First-principles data

| Compound | Symmetry | Case | Functional | Result | experiment |
|---|---|---|---|---|---|
| As3 Li1 O8 | P2₁/c | hydrogen interstitial defect | the study of a defect in DD-RSH-CAM (with r2SCAN+rVV10's lattice and size correction) | formation energy of interstitial H⁺ at the valence-band top, from H2 gas, by DD-RSH-CAM -3.00 eV | - |
| Ag1 Rh1 S2 | R3m | - | r2SCAN+rVV10 | density 6.37 g/cm³; energy above competing phases 27 meV/atom; cohesive energy 4.21 eV/atom | - |
| TaSb₂ (tantalum diantimonide) | C2/m | (201̄) surface, slab: large | RPBE | adsorption energy of O by RPBE -0.12 eV | - |
| C1 Ge7 In8 O28 | Cm | (001) surface | DFT (r2SCAN) | surface energy 1.1 J/m² | - |
| CuSc7Zr4N12 | R-3m | - | DFT (r2SCAN) | formation energy -1.9 eV per atom | - |
| B39 Ge1 P40 | P4̄ | - | r2SCAN+rVV10 | bulk modulus 169 GPa | - |
| Be2 Li6 O5 | C2 | neutral beryllium monovacancy, Be-rich | DFT (r2SCAN) | formation energy 7.2 eV | - |
| PbSiO4 | I41/amd | - | r2SCAN+rVV10 | formation energy -1.9 eV per atom | - |
| Mg3WO6 | R-3 | compare: mixture | DFT (LDA) | volume in LDA 10.55 Å³ per atom; formation energy in LDA -2.844 eV per atom | - |
| As2 Cd1 Zn2 | P4₂/nmc | - | DFT (r2SCAN) | bulk modulus 62 GPa | - |
| Ag4 Al1 I3 Te2 | I4̄m2 | - | r2SCAN+rVV10 | net magnetic moment 0.0 μB per atom | - |
| alpha-germanium selenide | Pnma | - | hybrid DFT (HSE06) | theoretical band gap 1.1 eV | band gap = 1.2 eV (optical) |
| Cl1 La2 Mg1 O5 Y1 | Pcca | - | r2SCAN+rVV10 | volume 15 Å³ per atom | - |
| C3 N1 Ti3 V1 | R3m | - | DFT (r2SCAN) | density 5.27 g/cm³; energy above competing phases 23 meV/atom; cohesive energy 6.92 eV/atom; states at Fermi level 0.31 per eV per atom | - |
| Fe1 Gd2 N3 | Immm | - | DFT (r2SCAN) | density 8.75 g/cm³; energy above competing phases -69 meV/atom; cohesive energy 5.82 eV/atom | - |
| Br2 Cs1 I4 Rb1 Sn2 | Pmc2₁ | - | r2SCAN+rVV10 | volume 42 Å³ per atom | - |
| Rh2Hf3O9 | C2/c | - | hybrid DFT (HSE06) | theoretical least direct gap 2.72 eV | - |
| Zr3GeC2 | P63/mmc | (20-21) surface | DFT (r2SCAN) | surface energy 2.0 J/m² | - |
| Co5 Eu1 P3 | Cmcm | - | DFT (r2SCAN) | bulk modulus 175 GPa | - |
| Mg2RhGa | Fm-3m | - | DFT (r2SCAN) | density 5.76 g/cm³; energy above competing phases 174 meV/atom; cohesive energy 3.25 eV/atom; states at Fermi level 0.37 per eV per atom | - |
| Nb1 Ni2 Ta3 | Fmm2 | - | DFT (r2SCAN) | spin polarisation of the current, negative for the minority spin 0.00 %; lowest plasma frequency of any direction 3.49 eV; highest plasma frequency of any direction 4.34 eV; resistivity times mean free path 10.8 10⁻¹⁶ Ω m²; resistivity times mean free path, along the best axis 8.9 10⁻¹⁶ Ω m²; resistivity times mean free path, along the worst axis 12.9 10⁻¹⁶ Ω m² | - |
| stillwellite-type barium borophosphate | - | - | DFT (r2SCAN) | net magnetic moment 0.0 μB per atom | - |
| C1 Nb1 Ta1 | P3m1 | - | DFT (r2SCAN) | net magnetic moment 0.0 μB per atom | - |
| Al1 Be1 Co1 O4 | P4₁22 | - | hybrid DFT (HSE06) | bulk modulus in HSE06 240 GPa; shear modulus in HSE06 162 GPa; Young's modulus in HSE06 398 GPa | - |
| Lu2GaSi2 | P4/mbm | interstitial H | DFT (r2SCAN) | binding energy of one added H atom -0.46 eV; volume that one added H atom takes up 2.6 Å³; change of the cell's net moment with one H atom added 0.00 μB | - |
| HfSn2O4 | P42/mbc | - | hybrid DFT (HSE06) | theoretical band gap 2.6 eV | - |
| PbSi2O5 | Pnna | - | hybrid DFT (HSE06) | volume 15 Å³ per atom | - |
| Cd1 Ge1 Mg1 Te4 | I4̄ | - | r2SCAN+rVV10 | volume 33 Å³ per atom | - |
| Zr4Mn3Fe3Co2 | R-3m | (0001) surface | DFT (r2SCAN) | surface energy 2.3 J/m² | - |
| melilite-type Y₂Be₂SiO₇ | - | - | DFT (r2SCAN) | volume 11 Å³ per atom | volume = 10.50 Å³/atom (diffraction) |
| Mg9 Sb2 Te6 | P3̄m1 | - | r2SCAN+rVV10 | net magnetic moment 0.0 μB per atom | - |
| ScTe | P63/mmc | - | r2SCAN+rVV10 | volume 25 Å³ per atom | volume = 24.71 Å³/atom (293 K, diffraction) |